zinc-blende CdS (F$\bar{4}$3m, No. 216) was studied in PBEsol, where its cell volume per atom equals 25 Å3/atom. In experiments on it, the volume is 24.81 Å³/atom (diffraction).
cubic K$_{2}$SiF$_{6}$ was studied in PBE, where its cell volume per atom equals 15 Å3/atom. Measurements on it find a volume of 14.99 Å³/atom (diffraction).